First-principles data

PBEsol run on CHf₂N [C2/m], at a pressure of 3 GPa finished: volume per atom = 11.7 Å³ per atom
LDA run on HfNbSnTi [P4mm] finished: theoretical electronic band gap = 0.00 eV
AM05 run on AlAsInP [P3m1] finished: formation energy from the elements = -0.30 eV/atom
MACE-MPA-0 (machine-learned potential) run on Nb8Co [I4/mmm] (remark: without LO-TO splitting) finished: highest phonon wavenumber at q = 0 (without LO–TO splitting) = 215 1/cm
r2SCAN run on Co₂MnNi [P4/mmm] (remark: doubtful: it relaxed to a cell whose proportions differ from the given one's by over 8%) finished: C33 = 218.8 GPa, C44 = 97.15 GPa, largest atomic spin magnetic moment = 3.556 μ_B
PBEsol run on InNbO4 [P2/c], -2% biaxial strain in the (001) plane (remark: doubtful) finished: hole effective mass (harmonic mean over directions) = 1.938 mₑ
OFR2 run on Ni₆ZnZr [P6̄m2] (remark: doubtful: it includes the strain energy of another functional's geometry) finished: formation energy from the elements = -0.22 eV/atom
SCAN+rVV10 run on rock-salt InSe [Fm3̄m] finished: formation energy from the elements = -0.49 eV/atom; vs lab value: InSe (R3m): formation enthalpy = -118 kJ/mol, or -0.611 eV per atom (at 298 K)
SevenNet-l3i5 (machine-learned potential) run on Co₆Cu₅Nb [Cmmm] finished: softest optical mode frequency at q = 0 (negative if unstable) = 99.14 1/cm
BEEF-vdW run on CeCu₂La₃O₈ [Amm2], at a pressure of 4 GPa finished: degree of spin polarisation around EF = 18.49 %, largest atomic spin magnetic moment = 0.170 μ_B
r2SCAN run on C₄Hf₂MoSi [P3m1], P3m1 atomic arrangement with 10% mixed pairs finished: formation energy from the elements = -0.10 eV/atom
PBE0-1/3 run on As₂NaO₇Sc [C2], (001) plane strained biaxially by +2% finished: theoretical minimum vertical band gap = 7.335 eV